Simulation summary

formula, symmetry, system, method, remark, result, measured
HfCoNiIn, I-4m2, -, DFT-LDA, -, N(E) within ~0.4 eV of E_F 0.853 states/eV per atom; largest single-site spin moment (m_max) 0.000 Bohr magnetons, -
MgCdZn4S6, Pmm2, -, HSE06 hybrid DFT, -, computed energy band gap 3.11 eV, -
V2RhC, P63/mmc, -, OFR2, doubtful: it includes the strain energy of another functional's geometry, formation energy per atom -0.56 eV/atom, -
FeB-type TiSi, Pnma, -1% biaxial strain in the (001) plane, BEEF-vdW, -, volume 14.6 A^3/atom, -
Ga2AlN3, C2221, -, DFT (PBEsol), -, volume 11.1 A^3/atom, -
BaSn2Te3, P-3m1, -, DFT (PBEsol), -, bulk elastic modulus 41 GPa, -
Ba2AgCuTe2F2, P-4m2, at 3 GPa, HSE06 hybrid DFT, -, computed min. direct gap 2.300 eV, -
CuIn2AsTe2, I-4m2, -, vdW-DF2, -, wavenumber of the lowest-lying optical phonon at the Brillouin zone centre (negative if imaginary) 36.07 cm-1, -
InGa6P7, Imm2, +1.6% biaxial strain in the (001) plane, DFT (PBEsol), -, ε(0) 13.3, -
Al3P2N, I-4m2, -, WC, -, volume 16.5 A^3/atom, -
BaCdS2O8, R-3, -, HSE06 hybrid DFT, -, computed energy band gap 6.55 eV, -
CaMnF6, R-3, "+1.5% biaxial strain in the (0001) plane, other dimensions held", SevenNet-l3i5 (machine-learned potential), -, E(ε) − E(0) 0.026 meV per atom; mean in-plane stress σ_∥ (positive = tensile) 0.023 GPa, -
hcp Ag, P63/mmc, +2% biaxial strain in the (11-20) plane, HSEsol, without LO-TO splitting, top zone-centre optical mode 162 cm-1, -
1T-VTe2, P-3m1, -, rVV10, -, volume 26.6 A^3/atom, VTe2 (C2/m): volume = 24.47 Å³/atom (diffraction)
Hg2Cd2S3Se, P3m1, -, HISS, -, computed energy band gap 1.30 eV, -
LuPd, Cmcm, on the lattice of YPd, r2SCAN meta-GGA, -, mean nearest-neighbor separation 2.903 Å; avg. NN distance at the Lu site (7 neighbors) 2.982 Å, -